Calculated properties

Calculations on MnGeO₂Br [P2₁/m] with HSE06 yield a calculated least direct gap of 1.71 eV.
Calculations on Cs₂MnBr₅ [P4/mmm] with HSE06 yield a calculated least direct gap of 1.49 eV.
With HSE06, we obtain for Ag2CdSiTe3S [Cm] a calculated least direct gap of 1.27 eV, a calculated band gap with spin-orbit coupling of 1.14 eV and a calculated least direct gap with spin-orbit coupling of 1.16 eV.
Calculations on ZnNiMnO(PO₄)₂ [Pnma] with HSE06 yield a calculated least direct gap of 2.66 eV.
Calculations on C₁₃H₁₉N₅O₃ [P1̄] with HSE06 yield a calculated least direct gap of 4.75 eV and a calculated band gap with spin-orbit coupling of 4.71 eV.
With HSE06, we obtain for C₆H₁₀BaNiO₁₁ [Cc] a calculated least direct gap of 5.88 eV.
With GW (G0W0@r²SCAN), we obtain for SrAl₂Se₂S₂ [Cccm] a calculated least direct gap of 5.18 eV, a quasiparticle weight at valence top of 0.79, a quasiparticle weight at conduction bottom of 0.83, a calculated band gap with spin-orbit coupling of 5.12 eV and a calculated least direct gap with spin-orbit coupling of 5.14 eV.
With HSE06, we obtain for Rb₃Ge₂Br₅Cl₂ [I4/mmm] a calculated least direct gap of 1.34 eV and a calculated band gap with spin-orbit coupling of 1.27 eV.
Calculations on Cs₂Ge₃Br₈ [C2/m] with HSE06 yield a calculated least direct gap of 3.50 eV and a calculated band gap with spin-orbit coupling of 3.40 eV.
Calculations on LiTl₃Ce₂S₆ [C2/m] with HSE06 yield a calculated least direct gap of 1.51 eV, a calculated band gap with spin-orbit coupling of 1.40 eV and a calculated least direct gap with spin-orbit coupling of 1.40 eV.
Calculations on InS [P6̄m2] with HSE06 yield a calculated least direct gap of 1.66 eV and a calculated band gap with spin-orbit coupling of 1.66 eV. In the lab, InS (Pnnm) shows a band gap of 1.9 eV (single crystal, 300 K, optical measurements). In the lab, InS (orthorhombic, Pnnm) shows a smallest direct gap of 2.58 eV (single crystal, 10 K, optical absorption).
With HSE06, we obtain for Co2MnV3(PO4)6 [P1] a calculated least direct gap of 1.62 eV.
Calculations on Tl₂Rh₂PuO₆ [C2/m] with HSE06 yield a calculated least direct gap of 1.71 eV.
Calculations on CsCeCrO₄ [Imma] with r²SCAN+U yield a calculated least direct gap of 0.90 eV.
With HSE06, we obtain for Ba₂Nb₂O₇ [C2/m] a calculated least direct gap of 5.83 eV and a calculated band gap with spin-orbit coupling of 5.81 eV.
With HSE06, we obtain for C7H7Cl2CuNO [P-1] a calculated least direct gap of 3.12 eV.
With HSE06, we obtain for La₂O₃ [R3̄c] a calculated least direct gap of 5.48 eV and a calculated band gap with spin-orbit coupling of 5.15 eV. When La2O3 (C-form, Ia-3) is measured, the optical gap is 5.6 eV (film, onset of strong absorption, UV absorption edge). When La2O3 (P-3m1) is measured, the band gap is 6.0 eV (indirect, approximate).
With HSE06, we obtain for Rb₂SbBrCl₆ [P1̄] a calculated least direct gap of 1.65 eV, a calculated band gap with spin-orbit coupling of 1.42 eV and a calculated least direct gap with spin-orbit coupling of 1.56 eV.
With HSE06, we obtain for RbLi₂SeCl [I4mm] a calculated least direct gap of 4.05 eV and a calculated band gap with spin-orbit coupling of 3.89 eV.
Calculations on Li₂Rh₂GeO₆ [C2/m] with HSE06 yield a calculated least direct gap of 3.86 eV and a calculated band gap with spin-orbit coupling of 3.73 eV.
With HSE06, we obtain for TlBaNpS₄ [I4mm] a calculated least direct gap of 1.49 eV.
Calculations on CsSnIBr₂ perovskite [P4/mmm] with HSE06 yield a calculated least direct gap of 0.47 eV, a calculated band gap with spin-orbit coupling of 0.21 eV and a calculated least direct gap with spin-orbit coupling of 0.21 eV. When CsSnIBr2 (alloy, Pm-3m) is measured, the band gap is 1.65 eV (optical absorption onset). When CsSnIBr2 (phase not stated) is measured, the optical gap is 1.65 eV (Tauc plot).
Calculations on Na₂Mn₂Si₂O₇ [P2₁/c] with HSE06 yield a calculated least direct gap of 3.91 eV.
With HSE06, we obtain for Cs2TlCu2Cl7 [I4/mmm] a calculated least direct gap of 1.52 eV.